Simulation summary

* RhScBa₂O₆ in Fm3̄m: r²SCAN elastic constant C11 289 GPa, elastic constant C12 93.0 GPa, elastic constant C44 89.8 GPa
* Na₂SiN₂ in Ibam: r²SCAN EFG Vzz (Na) 1.92 ×10²¹ V/m², sodium electric field gradient (EFG) asymmetry parameter 0.96, magnitude of the Na quadrupole coupling constant 4.84 MHz, highest-frequency Na NQR line 2.77 MHz, EFG Vzz (Si) -1.90 ×10²¹ V/m², silicon electric field gradient (EFG) asymmetry parameter 0.78
* Li₂KI₃ in P4̄m2: r2SCAN+rVV10 EFG Vzz (K) -0.105 ×10²¹ V/m², potassium electric field gradient (EFG) asymmetry parameter 0.00, magnitude of the K quadrupole coupling constant 0.153 MHz, highest-frequency K NQR line 0.077 MHz, EFG Vzz (Li) -0.011 ×10²¹ V/m², lithium electric field gradient (EFG) asymmetry parameter 0.71
* Al₃Ga in I4/mmm: r²SCAN Ga 4s partial density of states at the Fermi level per eV per Ga atom 0.12, Ga 4p partial density of states at the Fermi level per eV per Ga atom 0.22, Al 3p partial density of states at the Fermi level per eV per Al atom 0.23
* Tl3Pb2UTe6 in C2/m: HSE06 calculated minimum vertical gap between the valence and conduction bands 0.76 eV
* Rh₃NiB₃ in R3̄: r²SCAN shortest B–B bond length 1.95 Å, dNN(Ni–B) 2.08 Å, dNN(Rh–B) 2.10 Å
* BiAu₂Te in R3̄m: r2SCAN+rVV10 unscreened plasma energy of the conduction electrons 7.49 eV, lowest principal unscreened plasma frequency 7.43 eV, ħω of the lowest plasmon 7.36 eV, quasi-static Q_LSPR (−ε1/ε2) at 633 nm 0.97, fraction of incident sunlight absorbed by an opaque specimen 21 %, VLT (10 nm film) 18 %
* MoO₂H in P2₁/m: r2SCAN+U+rVV10 energy above hull (E_hull) 0.0 meV/atom, ρ_calc 5.14 g/cm³
* InRu₄Ti₃ in R3̄m: r²SCAN Ti 3d electron count per atom (filled states) 2.7, barycentre of the filled part of the Ti 3d band referenced to the Fermi energy -2.18 eV, Ru 4d electron count per atom (filled states) 7.4, barycentre of the filled part of the Ru 4d band referenced to the Fermi energy -2.26 eV, In 5s electron count per atom (filled states) 1.1, barycentre of the filled part of the In 5s band referenced to the Fermi energy -6.47 eV
* Al₂Pt₃Pd₃ in Pmmm: r²SCAN R at λ = 450 nm 61 %, R at λ = 550 nm 65 %, R at λ = 633 nm 62 %, R at λ = 650 nm 61 %
* PuCeSr₂N₄ in P2/m: r²SCAN energy offset ΔE to the next same-spin valence band 0.11 eV
* 6H-cadmium iodide in P3̄m1: HSE06 calculated minimum vertical gap between the valence and conduction bands 3.31 eV, calculated Eg (with SOC) 2.81 eV, calculated lowest direct bandgap including spin-orbit interaction 3.02 eV; vs measured: CdI2 (P63mc): smallest direct gap 3.8 eV (at an unstated temperature, by optical reflectivity, on a single crystal); CdI2 (phase not stated): band gap 3.48 eV
* Sc4AgAu5 in P4/mmm: r²SCAN average Bader volume per Sc atom 10.8 Å³, average Bader volume per Ag atom 16.9 Å³, average Bader volume per Au atom 25.8 Å³
* ThNiSi in I41md: r²SCAN average interband contribution to Im(ε) in the 800–2500 nm range 34
* Ir₄Ni₅W in P1̄: r²SCAN dNN(Ni–Ir) 2.53 Å, shortest Ni–Ni bond length 2.59 Å, dNN(W–Ni) 2.59 Å
* Nb₄SiC₂S in P6̄m2: r²SCAN volume-normalized absorption cross section of a small nanosphere in water (400–700 nm) 16 μm²/μm³, volume-normalized absorption cross section of a small nanosphere in water (700–1350 nm) 3.7 μm²/μm³
* RbCaIBr2 in P4mm: r2SCAN+rVV10 shifted to the HSE06 gap n∞ 1.74, optical permittivity ε_opt 3.03, index of refraction n for 589 nm light 1.78, double refraction at long wavelengths 0.019, refractive-index anisotropy at 589 nm 0.023, Abbe number 29
* C₁₁H₁₀N₂O₂S₂ in P1̄: r2SCAN+rVV10 hole effective mass at 16 degrees from the crystallographic a direction 3.6 m_0, hole effective mass along a direction 11° from [011̄] 13 m_0
* CdHg₂PbF₈ in I4̄m2: r²SCAN average volume per atom 14.6 A^3/atom
* MoSr₄O₆ in C2/c: r2SCAN+U B/G ratio 2.08, compressional wave velocity 5.57 km s⁻¹, sound velocity vT (shear mode) 3.01 km s⁻¹, mean sound speed 3.36 km s⁻¹, ΘD 404 K, minimum lattice thermal conductivity κ_min 1.1 W/mK
* SrK₆Br₈ in Fm3̄m: HSE06 calculated minimum vertical gap between the valence and conduction bands 5.79 eV, calculated Eg (with SOC) 5.61 eV, calculated lowest direct bandgap including spin-orbit interaction 5.61 eV
* Rh3Zn2Si2 in R-3m: r²SCAN density of states at the Fermi energy 0.45 per eV per atom
* Zn₃Sc₃N in Fd3̄m: r²SCAN Sc 3d partial density of states at the Fermi level per eV per Sc atom 0.69, Zn 3d partial density of states at the Fermi level per eV per Zn atom 0.012, N 2p partial density of states at the Fermi level per eV per N atom 0.050
* Ru₅GeSi₄ in P4/mmm: r²SCAN Im ε_inter at ħω = 0.5 eV 33, Im ε_inter at ħω = 0.75 eV 17, Im ε_inter at ħω = 1 eV 9.8, Im ε_inter at ħω = 1.25 eV 8.4, Im ε_inter at ħω = 1.5 eV 9.7, Im ε_inter at ħω = 2 eV 12